1. LiCl in P63mc: GGA-PBE atomic volume 21.2 A^3/atom; vs expt.: LiCl (Fm-3m): volume = 17.00 Å³/atom (diffraction)
2. SiO2 in C2/c: GGA-PBEsol atomic volume 15.1 A^3/atom; vs expt.: volume = 17.22 Å³/atom (diffraction)
3. Sn₂Hf₄C₃Ge₃ in P3m1: DFT-LDA atomic volume 19.2 A^3/atom
4. SnCd3Se3Te in P4mm: DFT-LDA atomic volume 24.0 A^3/atom